DFT results

Crystal & Space group & Case & observed & Theory & Remark & Result \\
\hline
zirconium hafnium oxide Zr$_2$HfO$_6$ & P$\bar{3}$m1 & pressurized to 5 GPa & - & DFT (PBE) & - & change in volume -1.983 % \\
2H-ScCuO$_2$ & - & - & ScCuO2 (3-layer polytype, R-3m): optical gap 3.88 eV (powder, UV-vis absorption spectra) & optB88-vdW & - & theoretical smallest direct gap 2.438 eV \\
intermetallic Pt$_2$AgIn & P4/mmm & - & - & r2SCAN meta-GGA & - & density of states within about 0.2 eV of the Fermi level 0.250 states/eV per atom; mean Fermi velocity 6.430 10⁵ m/s \\
barium palladium oxide BaPdO$_2$ & P4/mmm & - & - & DFT (PBE) & - & elastic constant C33 130.7 GPa; elastic constant C44 41.25 GPa; Poisson's ratio (Hill average) 0.275; longitudinal speed of sound in a polycrystal 4.911 km/s; transverse speed of sound in a polycrystal 2.737 km/s; elastic Debye temperature 354.4 K \\
AlB$_3$N$_4$ & Imm2 & pressurized to 3 GPa & - & rVV10 & - & theoretical band gap 2.35 eV \\
indium aluminum nitride InAl$_2$N$_3$ & Cmc2$_1$ & uniaxial strain ε = +0.75% along [001] & - & DFT (PBEsol) & - & energy relative to the unstrained cell 0.450 meV/atom; uniaxial stress, positive in tension 1.748 GPa \\
Ba3P & P63/mcm & - & - & MACE-MPA-0 (machine-learned potential) & - & elastic constant C44 1.31 GPa; Poisson's ratio (Hill average) 0.301 \\
SrCaCd4P4 & C2/m & - & - & r2SCAN meta-GGA & - & mean electron mass 0.13 electron masses \\
WSeTe & P6$_3$mc & - & - & HSE06@PBE & - & theoretical band gap 1.08 eV \\
InF & Pm-3m & - & - & vdW-DF-cx & - & density of states within about 0.2 eV of the Fermi level 0.040 states/eV per atom \\
ordered InGa$_{0.5}$Al$_{0.5}$S$_3$ & P$\bar{6}$m2 & pressurized to 2 GPa & - & DFT (PBEsol) & - & change in volume -2.260 % \\
intermetallic NiCu$_3$ & Pmm2 & - & - & vdW-DF & doubtful & mean Fermi velocity 4.644 10⁵ m/s \\